Computed values

Formula; Symmetry; Case; observed; Method; Remark; Result
TiRuO4; Cmmm; (100) surface, 6.5 Å film; -; DFT (PBEsol); -; "N(E) within ~0.2 eV of EF 0.685 states/eV per atom; spin polarization ratio near the Fermi energy -3.75 %"
rock-salt LiI(110) surface; -; thickness t = 4.2 Å; LiI (Fm-3m): electron affinity = 1.4 eV; DFT-LDA; -; conduction band minimum below the vacuum level 2.46 eV
WFeCo₂P₂(100) surface; Pmn2₁, no. 31; thickness t = 3.6 Å; -; DFT (PBEsol); -; work function φ 4.84 eV
Co(001) surface; Fm-3m, no. 225; thickness t = 3.5 Å; Co (fcc, Fm-3m): work function = 5 eV; DFT (PBEsol); -; work function φ 4.76 eV
clinopyroxene CaFeSi₂O₆; -; N substituting for O (site 1 of 3), 8.33% N substitution; -; HSEsol; -; "calculated occupied-unoccupied gap 1.845 eV; total spin moment ms of the cell 9 μ_B; largest atomic spin magnetic moment 3.960 μ_B"
ordered Ga₀.₈Al₀.₂As₀.₈Sb₀.₂; Imm2, no. 44; -; -; DFT (PBE); doubtful: the gap is so narrow that the bands may be crossed or inverted; calculated band-gap energy 0.10 eV
LaBiS₃(11-20) surface; P3m1, no. 156; thickness t = 4.6 Å; -; MACE-MPA-0 (machine-learned potential); -; specific surface energy 0.27 J/m²
t-Te(0001) surface; -; thickness t = 15.9 Å; Te (P3121): work function = 4.7 eV (polycrystal, preferred literature value); HSE06 hybrid DFT; -; work function φ 4.60 eV
Ge₂Si₅; R-3m, no. 166; -; -; DFT (PBE); -; "calculated largest energy gap near the Fermi level 0.566 eV; calculated occupied-unoccupied gap 0.566 eV"
CoCuSi₂(100) surface; Pmn2₁, no. 31; thickness t = 10.2 Å; -; rSCAN; doubtful: it includes the strain energy of another functional's geometry; specific surface energy 1.75 J/m²
AuPTeI; Pmc2₁, no. 26; -; -; r2SCAN meta-GGA; -; N(E) within ~0.4 eV of EF 0.392 states/eV per atom
Sn3CGe2; P3m1; -; -; rev-vdW-DF2; -; N(E) within ~0.4 eV of EF 0.159 states/eV per atom
K₂PtC₂(11-20) surface; P-3m1, no. 164; thickness t = 7.8 Å; -; DFT (PBE); -; specific surface energy 0.37 J/m²
NbWCN(11-20) surface; P3m1, no. 156; thickness t = 4.4 Å; -; BLYP; -; work function φ 3.46 eV
ordered Ta₀.₅Nb₀.₅N(11-20) surface; P-6m2, no. 187; thickness t = 8.8 Å; -; DFT (PBE); -; N(E) within ~0.2 eV of EF 0.488 states/eV per atom
PbCdTe₂; R3m, no. 160; two-dimensional structure, 2L; -; DFT-LDA; -; cleaving energy 0.23 J/m²
Al2Cu; P-3m1; neutral Cu-on-Al antisite, 27-atom cell, Cu-rich; -; DFT (PBE); -; E_f -0.06 eV
ZrTiN; Cmmm, no. 65; neutral Zr-site vacancy, 24-atom host supercell; -; DFT (PBE); -; N(E) within ~0.4 eV of EF 0.632 states/eV per atom
ordered Hf₀.₅Zr₀.₅N; Pm, no. 6; -; -; LAK; doubtful: it includes the strain energy of another functional's geometry; formation energy from the elements -1.82 eV per atom
ferroelectric LiTaO₃; -; -; volume = 10.56 Å³/atom (diffraction); DFT (PBE); -; mean atomic volume 10.8 Å^3/atom
TlBi₂; P6/mmm, no. 191; neutral Bi-site vacancy, 36-atom cell, Bi-rich growth conditions; -; PET-MAD-S 1.6 (machine-learned potential); -; E_f 0.28 eV
AgCuHgI₄; P222, no. 16; Ga substituting for Hg, sublattice concentration 1/4; -; DFT (PBE); -; "calculated largest energy gap near the Fermi level 0.859 eV; calculated occupied-unoccupied gap 0.000 eV"
ordered In₀.₄Ga₀.₆As(010) surface; Cm, no. 8; thickness t = 4.1 Å; -; DFT (PBEsol); -; ionisation energy 5.17 eV
ordered Hf₀.₅Zr₀.₅O₂(010) surface; Pc, no. 7; thickness t = 15.7 Å; -; DFT (PBE); -; ionisation energy 7.26 eV